Calculated properties

tetragonal InAl2BN4 (P-42m, no. 111), under an applied pressure of 7.5 GPa; HLE17; computed lowest direct bandgap: 2.628 eV
tetragonal Na2ZnSiSe4 (I-4, no. 82); DSH; computed lowest direct bandgap: 4.029 eV
tetragonal SrS2 (I4/mcm, no. 140), under an applied pressure of 4.5 GPa; MN15-L; computed lowest direct bandgap: 2.383 eV
beta-GaSe; LDA (VWN); computed lowest direct bandgap: 0.808 eV [measured: smallest direct gap = 1.97 eV (powder, diffuse reflectance)]
6H-SiC (P63mc), +1% biaxial strain in the (11-20) plane; PBEsol; computed lowest direct bandgap: 2.970 eV [measured: unstrained SiC (3C, F-43m): smallest direct gap = 6.0 eV (298 K)]
tetragonal Li2CdSnS4 (I-42m, no. 121), (001) plane strained biaxially by -3%; r2SCAN+D3(BJ); computed lowest direct bandgap: 2.448 eV [measured: unstrained Li2CdSnS4 (Pmn21): band gap = 3.26 eV (powder, diffuse reflectance)]
ScIn4N5 (I-4m2); revPBE0; computed lowest direct bandgap: 1.901 eV
rhombohedral CdSiF6 (R-3, no. 148), (10-10) in-plane biaxial strain of +2%, no out-of-plane cell relaxation; GLLB-SC; computed lowest direct bandgap: 9.252 eV
rhombohedral MgTe (R3m, no. 160); HSE06; computed lowest direct bandgap: 3.282 eV [measured: MgTe (zincblende, F-43m): band gap = 3.4 eV (direct, low temperature)]
monoclinic Ag2ZnSnS3Te (Cm, no. 8); r2SCAN; computed lowest direct bandgap: 0.336 eV
tetragonal ordered Ge0.5Si0.5C (P-4m2, no. 115); TASK; computed lowest direct bandgap: 2.493 eV
tetragonal ordered Rb2Se0.5Te0.5 (P4/mmm, no. 123); DD-r2SCANH; computed lowest direct bandgap: 3.637 eV
orthorhombic InAl2P3 (Pmn21, no. 31), using the InAl2As3 cell parameters; HSE06; computed lowest direct bandgap: 2.054 eV
CuInSSe (I212121), -2.25% uniaxial strain along [001]; r2SCAN+SOC; computed lowest direct bandgap: 0.169 eV [measured: unstrained CuInSSe (alloy, I-42d): band gap = 1.2 eV]
tetragonal LaBi2O4Br (P4/mmm, no. 123), uniaxially strained by +0.8% along [100]; PBEsol; computed lowest direct bandgap: 1.593 eV
rhombohedral SnZrBr6 (R-3, no. 148); r2SCAN; computed lowest direct bandgap: 2.125 eV
tetragonal Rb2HgO2 (I4/mmm, no. 139); GLLB-SC; computed lowest direct bandgap: 4.681 eV
rhombohedral LiScAlBiO6 (R3, no. 146), uniaxially strained by -3% along [1-100]; HSE06; computed lowest direct bandgap: 2.817 eV
Tl3SO4F (P-43m), on the lattice of Cs3SO4F; vdW-DF3-opt2; computed lowest direct bandgap: 2.699 eV
tetragonal K2CdTiO4 (I-4, no. 82); LDA; computed lowest direct bandgap: 3.413 eV
monoclinic Ag2ZnSiO4 (Pc, no. 7), (001) plane strained biaxially by -3%; r2SCAN; computed lowest direct bandgap: 1.272 eV
tetragonal LaTeF (P4/nmm, no. 129); HSE06; computed lowest direct bandgap: 1.325 eV
10H-ZnS (P63mc, no. 186); HSEsol; computed lowest direct bandgap: 3.250 eV [measured: ZnS (sphalerite, F-43m): band gap = 3.6 eV (at Γ)]
tetragonal LiCd2AlSe4 (I-4, no. 82), under an applied pressure of 8 GPa; DD-r2SCANH; computed lowest direct bandgap: 3.673 eV
NaLi2LaP2 (P-3m1); SCAN; computed lowest direct bandgap: 1.477 eV
cubic ordered BaZr0.5Ti0.5O3 (Fm-3m, no. 225), +1.5% uniaxial deformation along [111], cell otherwise fixed; r2SCAN0+SOC; computed lowest direct bandgap: 4.841 eV
Ca3Zn3S4Te2 (P3m1); PBEsol (remark: doubtful: the gap is so narrow that the bands may be crossed or inverted); computed lowest direct bandgap: 0.068 eV
cubic CsK3AuCl3 (Pm-3m, no. 221), (111) plane strained biaxially by -1.5%; HISS+SOC; computed lowest direct bandgap: 4.524 eV
monoclinic Sc2BiSbSe4Te2 (Cm, no. 8); LDA; computed lowest direct bandgap: 0.818 eV
orthorhombic MgSiO3 (Cmcm, no. 63), using the MgGeO3 cell parameters; HSE06; computed lowest direct bandgap: 5.552 eV [measured: unstrained MgSiO3 (enstatite, Pbca): band gap = 8.8 eV (300 K, normal-incidence specular reflectance)]
Na3TeF (Pm-3m), -2.4% biaxial strain in the (001) plane; LDA; computed lowest direct bandgap: 2.640 eV
tetragonal LiCaAs (P4/nmm, no. 129); GW (G0W0 from PBEsol); computed lowest direct bandgap: 1.756 eV